Calculated properties

r2SCAN run on UCuAs2 [P4/nmm], (001)-plane biaxial strain: +1.5% finished: N(E) within ~0.2 eV of EF = 0.683 states/eV per atom, spin polarization near the Fermi level = 79.18 %, energy relative to the unstrained structure = 4.738 meV/atom, avg. in-plane stress (+ = tension) = 2.564 GPa
LDA run on V4Zn4Co [I4/mmm] finished: N(E) within ~0.2 eV of EF = 0.702 states/eV per atom
HSE06 run on MoZn [I4/mmm], (100)-plane biaxial strain: -1% finished: N(E) within ~0.2 eV of EF = 0.249 states/eV per atom, energy relative to the unstrained structure = 3.136 meV/atom, avg. in-plane stress (+ = tension) = -3.446 GPa
LDA run on NbSiC2 [R3m], in the unit cell of TiSiC2 finished: N(E) within ~0.2 eV of EF = 0.430 states/eV per atom, avg. Fermi velocity vF = 3.526 10⁵ m/s
PBEsol run on rock-salt YSe [Fm-3m] finished: N(E) within ~0.2 eV of EF = 0.483 states/eV per atom, avg. Fermi velocity vF = 8.718 10⁵ m/s
PBEsol run on CoCu2 [P-3m1], (0001) plane strained biaxially by +3%, remaining dimensions unchanged finished: N(E) within ~0.2 eV of EF = 0.828 states/eV per atom, avg. Fermi velocity vF = 3.789 10⁵ m/s, spin polarization near the Fermi level = -58.95 %, largest single-site spin moment (m_max) = 1.594 μ_B, E_MCA (positive: easy axis, negative: easy plane) = 0.020 meV/atom, Ku = 0.274 MJ/m³
r²SCAN+rVV10 run on TaW3Ni2 [Cmmm] finished: N(E) within ~0.2 eV of EF = 0.633 states/eV per atom
PBEsol run on Zr2HgSn [P4/mmm] finished: N(E) within ~0.2 eV of EF = 0.741 states/eV per atom, avg. Fermi velocity vF = 4.159 10⁵ m/s
r2SCAN run on BaZrAs2 [P63/mmc], (10-10) plane strained biaxially by +1%, remaining dimensions unchanged finished: N(E) within ~0.2 eV of EF = 0.153 states/eV per atom, energy relative to the unstrained structure = 2.582 meV/atom, avg. in-plane stress (+ = tension) = 1.593 GPa
HSE06 run on NbIrGa5 [P4/mmm], at a pressure of 15 GPa finished: N(E) within ~0.2 eV of EF = 0.299 states/eV per atom
HSE06 run on Mn5Os [Amm2] finished: N(E) within ~0.2 eV of EF = 0.710 states/eV per atom
rVV10 run on Br [I4/mmm] finished: N(E) within ~0.2 eV of EF = 0.465 states/eV per atom, avg. Fermi velocity vF = 11.95 10⁵ m/s
PBEsol run on TaW2Rh [Fm-3m] finished: N(E) within ~0.2 eV of EF = 1.373 states/eV per atom, avg. Fermi velocity vF = 2.655 10⁵ m/s
PBEsol run on Mn5In [Cmmm] finished: N(E) within ~0.2 eV of EF = 0.990 states/eV per atom, spin polarization near the Fermi level = 2.14 %, modulus of rigidity (Hill average) = 96.61 GPa, Hill-averaged Young's modulus = 247.2 GPa, largest single-site spin moment (m_max) = 3.084 μ_B, Poisson's ratio from the Hill-averaged bulk and shear moduli = 0.279
r2SCAN run on PtZn2Ge [P63/mmc], (0001)-plane biaxial strain: -3% finished: N(E) within ~0.2 eV of EF = 0.210 states/eV per atom, energy relative to the unstrained structure = 31.74 meV/atom, avg. in-plane stress (+ = tension) = -11.45 GPa
rMS-RPBEl run on PbSiGe2 [Pmm2], (001)-plane biaxial strain: -0.75% finished: N(E) within ~0.2 eV of EF = 0.084 states/eV per atom
LDA run on Ca2RhZnO6 [C2/m], at 5 GPa finished: N(E) within ~0.2 eV of EF = 0.656 states/eV per atom, spin polarization near the Fermi level = -1.11 %, largest single-site spin moment (m_max) = 0.685 μ_B
optB88-vdW run on TaIrCo4 [F-43m] finished: N(E) within ~0.2 eV of EF = 1.683 states/eV per atom, spin polarization near the Fermi level = -59.35 %, largest single-site spin moment (m_max) = 1.288 μ_B
SCAN run on ordered AlTe0.5S0.5 [P4/mmm] finished: N(E) within ~0.2 eV of EF = 0.327 states/eV per atom, avg. Fermi velocity vF = 8.691 10⁵ m/s
LDA run on WMo [Fd-3m] finished: N(E) within ~0.2 eV of EF = 0.548 states/eV per atom, modulus of rigidity (Hill average) = 143.2 GPa, Hill-averaged Young's modulus = 373.8 GPa, c11 = 549.3 GPa, c12 = 205.5 GPa, c44 = 126.7 GPa
r²SCAN-L run on U2N2S [P-3m1] finished: N(E) within ~0.2 eV of EF = 0.906 states/eV per atom, spin polarization near the Fermi level = 99.89 %, largest single-site spin moment (m_max) = 1.977 μ_B; vs observed: ordered moment 1.4 μB (for U, 4 K, neutron diffraction)
r²SCAN+SOC run on Pt3Al5 [Cmmm] finished: N(E) within ~0.2 eV of EF = 0.241 states/eV per atom
r²SCAN+SOC run on LuZr8 [P6/mmm] finished: N(E) within ~0.2 eV of EF = 0.615 states/eV per atom
PBEsol run on Au3Cd4 [I4/mmm] finished: N(E) within ~0.2 eV of EF = 0.296 states/eV per atom
LDA run on ZrCo4Al5 [P4/mmm] finished: N(E) within ~0.2 eV of EF = 0.470 states/eV per atom
HISS run on Au6Ga [R-3] finished: N(E) within ~0.2 eV of EF = 0.226 states/eV per atom
LDA (VWN) run on L12 PdCu3, uniaxial strain ε = -1% along [111] finished: N(E) within ~0.2 eV of EF = 0.381 states/eV per atom, avg. Fermi velocity vF = 6.819 10⁵ m/s
OFR2 run on ordered Hf0.5Zr0.5GeAs [P4mm] finished: N(E) within ~0.2 eV of EF = 0.336 states/eV per atom
MS0 run on TaOF2 [P4/mmm] finished: N(E) within ~0.2 eV of EF = 0.430 states/eV per atom, avg. Fermi velocity vF = 4.661 10⁵ m/s
mBEEF run on Sn2Te [Cmcm] finished: N(E) within ~0.2 eV of EF = 0.102 states/eV per atom
r²SCAN+rVV10 run on BiSbAs2 [R3m] finished: N(E) within ~0.2 eV of EF = 0.161 states/eV per atom, avg. Fermi velocity vF = 5.203 10⁵ m/s
rMGGAC run on Re2VS4Se2 [P3m1] (remark: doubtful) finished: N(E) within ~0.2 eV of EF = 0.512 states/eV per atom, largest single-site spin moment (m_max) = 1.064 μ_B